Calculated properties

Q: What does GW (G0W0@PBE) give for monoclinic Al₃PAsSb (Cm) ((001) plane strained biaxially by +4.5%, remaining dimensions unchanged)?
A: The calculated VBM–CBM gap is 1.7 eV.

Q: What does PBEsol give for In2GaYN4 (Pm) (+2% uniaxial strain along [001], other dimensions held) (remark: doubtful)?
A: The hole eff. mass (directional harmonic avg.) is 1.892 mₑ.

Q: What does PBE give for trigonal niobium ruthenium nitride Nb₃RuN₄ (P3m1) ((0001) plane strained biaxially by +1.5%, remaining dimensions unchanged)?
A: The average DOS within approximately ±0.2 eV of the Fermi level is 0.451 states/eV per atom.

Experimentally, unstrained Si3N4 (amorphous) has a band gap of 5.0 eV (stoichiometric).
Q: What does PBE0@PBE give for willemite-II silicon nitride (I4̄3d) (biaxial ε∥ = +1%, (001) plane)?
A: The calculated VBM–CBM gap is 6.1 eV.

Task: estimate the r²SCAN result for trigonal tin silicide Sn₅Si (P3m1).
Answer: calculated VBM–CBM gap 0.0 eV

Q: What does HSE06@PBE give for monoclinic InGa₅Se₄S₂ (Cm) (biaxial ε∥ = +3.6%, (100) plane)?
A: The calculated VBM–CBM gap is 1.3 eV.

Q: What does PBEsol give for hexagonal vanadium niobium carbide VNbC₂ (P6̄m2)?
A: The calculated VBM–CBM gap is 0.0 eV.

Q: What does PET-OMat-S (machine-learned potential) give for trigonal gallium aluminum phosphide Ga₃AlP₄ (P3m1)?
A: The V/N is 21 Å^3/atom.

Task: estimate the LDA result for rutile tin dioxide (P4₂/mnm) (biaxial ε∥ = +0.8%, (001) plane).
Answer: lowest zone-center optical phonon frequency (negative if imaginary) 102.5 cm-1

Task: estimate the PBEsol result for Y3AlIn2N6 (P31m).
Answer: hole eff. mass (directional harmonic avg.) 2.157 mₑ

Measurements on Mg (P63/mmc) find a volume of 23.24 Å³/atom (diffraction).
Task: estimate the r²SCAN result for cubic magnesium (Mg) (Fm3̄m).
Answer: V/N 23 Å^3/atom

Experimentally, SiO2 (C2/c) has a volume of 11.45 Å³/atom (diffraction).
Task: estimate the PBEsol result for coesite (silica) (C2/c).
Answer: V/N 12 Å^3/atom

As measured, unstrained Na2PtO2 (Immm) has a volume of 13.71 Å³/atom (diffraction).
Q: What does PET-OMAD-S (machine-learned potential) give for orthorhombic sodium platinum oxide Na₂PtO₂ (Immm) (biaxial ε∥ = +1.2%, (001) plane)?
A: The V/N is 14 Å^3/atom.

Task: estimate the rVV10 result for hexagonal tungsten molybdenum sulfide W₃MoS₈ (P6̄m2).
Answer: V/N 19 Å^3/atom

Task: estimate the PBE result for rhombohedral BaGeSi (R3m).
Answer: enthalpy of formation -0.3 eV/atom

Q: What does PBEsol give for InGa2B2P5 (I-4m2) (-1% biaxial strain in the (001) plane)?
A: The strain energy Es is 2.173 meV per atom and the average in-plane stress (σxx + σyy)/2 (tensile > 0) is -1.905 GPa.

Q: What does r²SCAN give for SnFeGe (Ima2) (no spin) (remark: doubtful)?
A: The average DOS within approximately ±0.4 eV of the Fermi level is 0.970 states/eV per atom.

Task: estimate the MACE-MPA-0 (machine-learned potential) result for Ti2NbCN2 (P-3m1) (-3% biaxial strain in the (0001) plane).
Answer: strain energy Es 32.48 meV per atom and average in-plane stress (σxx + σyy)/2 (tensile > 0) -18.28 GPa

Q: What does r²SCAN give for monoclinic cesium manganese oxide Cs₃Mn₈O₁₇ (C2/m)?
A: The maximum spin magnetic moment on a single atom is 3.200 Bohr magnetons.

Task: estimate the PBE result for orthorhombic Fe-Co-Pt compound FeCo₂Pt (Pmmm).
Answer: average DOS within approximately ±0.2 eV of the Fermi level 0.973 states/eV per atom, Fermi-surface average of vF 2.983 10⁵ m/s, spin polarisation near the Fermi level -53.82 % and maximum spin magnetic moment on a single atom 2.677 Bohr magnetons

Task: estimate the MS2 result for PbFe2O4 (Ama2) (remark: not the ground state).
Answer: net magnetic moment μ 1.4 Bohr magnetons per atom

Task: estimate the PBEsol result for CuAu-ordered InGaSb₂ (+2% strain along [110], no Poisson relaxation) (remark: without LO-TO splitting).
Answer: highest phonon wavenumber at q = 0 (without LO–TO splitting) 194 cm-1

Task: estimate the r²SCAN result for Ba2ZrTiO6 (P4/mmm) (at 16 GPa).
Answer: electron band mass 0.60 mₑ

Task: estimate the PBE result for 2H-copper indium oxide (biaxial ε∥ = +0.8%, (112̄0) plane).
Answer: strain energy Es 1.251 meV per atom and average in-plane stress (σxx + σyy)/2 (tensile > 0) 1.940 GPa

Task: estimate the PBE+D3 result for tetragonal copper(II) chloride (CuCl₂) (P4/mmm) (remark: doubtful).
Answer: average DOS within approximately ±0.2 eV of the Fermi level 0.535 states/eV per atom

Q: What does HSE06@PBE give for CdHgS2 (R3m) (+2.4% biaxial strain in the (0001) plane)?
A: The calculated lowest direct bandgap is 0.748 eV.

Measurements on Cd0.5Zn0.5S0.5Se0.5 (wurtzite, P63mc) find a band gap of 2.43 eV (film, 300 K, optical transmission).
Task: estimate the GW (G0W0@PBEsol) result for trigonal CdZnSSe (P3m1) (biaxial ε∥ = +2.4%, (0001) plane).
Answer: calculated VBM–CBM gap 1.8 eV

Q: What does r²SCAN give for Cs2HgS (Fm-3m)?
A: The Voigt–Reuss–Hill shear modulus is 8.10 GPa, the Hill-averaged Young's modulus is 20.95 GPa, the elastic stiffness c11 is 23.90 GPa, the elastic stiffness c12 is 13.44 GPa and the elastic stiffness c44 is 10.85 GPa.

Q: What does PBE0 give for Hf3ZrO8 (Amm2)?
A: The calculated lowest direct bandgap is 6.859 eV.

Q: What does PBE give for InGa2Al3Sb6 (P31m) (-2.4% uniaxial strain along [0001]) (remark: doubtful: the gap is so narrow that the bands may be inverted)?
A: The electron band mass is 0.05 mₑ.

Task: estimate the SevenNet-l3i5 (machine-learned potential) result for tetragonal Na₄MnN₂S (P4/mmm) (at 4.5 GPa).
Answer: V/N 14 Å^3/atom

Task: estimate the PET-OMAD-S (machine-learned potential) result for trigonal Ga₂NSb (P3m1).
Answer: V/N 18 Å^3/atom